We ran r²SCAN shifted to the HSE06 gap + SOC on potassium lead lanthanum selenide (KPb2LaSe4) (space group #10) and found that its long-wavelength refractive index is 2.97, its high-frequency relative permittivity is 8.84, its refractive index at a wavelength of 589 nm is 3.55, its double refraction at long wavelengths is 0.162, its birefringence at a wavelength of 589 nm is 0.489 and its direct-transition absorption onset at α = 1 × 10⁴ cm⁻¹ is 1.72 eV. When bismuth chromite (space group #14) is calculated with hybrid DFT (HSE06), the largest unsigned sphere-projected magnetic moment among chromium sites is 2.39 μB. In the lab, BiCrO3 (monoclinic distorted perovskite, C2/c) shows an ordered moment of 2.55 μB (powder, for Cr, neutron diffraction).